{"compound": "WIr", "system": "(110)-oriented film, roughly 8 Å in thickness, a {100} face of the cubic parent, outermost iridium substituted with cobalt", "method": "PBEsol", "average DOS within approximately ±0.2 eV of the Fermi level [states/eV per atom]": 1.140, "spin polarization near E_F [%]": -10.01, "largest on-site spin moment [Bohr magnetons]": 0.353}
{"compound": "(010) tantalum diarsenide surface", "space_group": "C2/m, no. 12", "system": "6.7 Å thick film", "method": "HSE06", "theoretical bandgap [eV]": 0.00}
{"compound": "Ni5Ge", "space_group": "Cmmm", "method": "r2SCAN", "cell parameter a [Å]": 3.556, "unit-cell edge length b [Å]": 10.44, "lattice constant c [Å]": 3.517, "density ρ [g/cm^3]": 9.315, "⟨d_NN⟩ [Å]": 2.467, "shortest interatomic distance d_min [Å]": 2.461}
{"compound": "Ba₂ZrTiO₆", "space_group": "Fm-3m, no. 225", "system": "neutral interstitial titanium (Tiᵢ), 40-atom host supercell", "method": "PBEsol", "remark": "doubtful: the moment doesn't fit the electron count, so bands are partly filled on this k-mesh", "net spin magnetisation per cell [Bohr magnetons]": 3.111, "largest on-site spin moment [Bohr magnetons]": 1.218}
{"compound": "Ta₂MoZn", "space_group": "P4/mmm, no. 123", "system": "substitutional gallium impurity at the zinc site (Ga_Zn), on 1 of 8 sublattice sites", "method": "HSE06", "substitutional energy [eV]": -0.67}
{"compound": "W2AgCuAl8", "space_group": "P312", "system": "neutral Al vacancy (next to 1 Ag, 8 Al, 1 Cu and 2 W), 36-atom cell", "method": "LDA", "average DOS within approximately ±0.4 eV of the Fermi level [states/eV per atom]": 0.532}
{"compound": "TaPd₃", "space_group": "Pmmn, no. 59", "method": "r²SCAN+SOC", "V/N [Å³/atom]": 15.2, "observed": "TaPd3 (I4/mmm): volume 15.01 Å³/atom (diffraction)"}
{"compound": "(001) Ti₄Pd₄Au₃ surface", "space_group": "I4/mmm, no. 139", "system": "15.7 Å thick film", "method": "GAM", "work function Φ [eV]": 4.73}
{"compound": "ZrRuIrAl", "space_group": "F-43m, no. 216", "method": "PET-OMat-S+D3(BJ) (machine-learned potential)", "V/N [Å³/atom]": 15.3}
{"compound": "MgAs₂", "space_group": "Pna2₁, no. 33", "method": "PBEsol", "polycrystalline transverse sound velocity [km s⁻¹]": 2.132, "Debye temperature (elastic) [K]": 238.1}
{"compound": "MgMo4Ir5", "space_group": "P4/mmm", "method": "r2SCAN", "theoretical bandgap [eV]": 0.00}
{"compound": "Ta₃CrC₄", "space_group": "P4/mmm, no. 123", "system": "substitutional vanadium impurity at the chromium site, on 1 of 4 sublattice sites", "method": "r2SCAN", "remark": "doubtful: it includes the strain energy of another functional's geometry", "substitutional energy [eV]": -0.99}
{"compound": "K₄Cu₂SbBi", "space_group": "Amm2, no. 38", "method": "PET-OMAD-S (machine-learned potential)", "V/N [Å³/atom]": 32.1}
{"compound": "ZrRh₅Al₄", "system": "(101)-oriented film, approximately 9 Å thick, indexed in the ordered unit cell, with Mg on the outermost Al sites", "method": "PBEsol", "work function Φ [eV]": 3.78}
{"compound": "Zr7As4", "space_group": "P-1", "method": "r2SCAN", "cell parameter a [Å]": 3.702, "unit-cell edge length b [Å]": 8.343, "lattice constant c [Å]": 15.11}
{"compound": "Zr3SnTe8", "space_group": "P63mc", "system": "neutral Zr vacancy, 24-atom cell", "method": "HSE06", "average DOS within approximately ±0.4 eV of the Fermi level [states/eV per atom]": 0.283}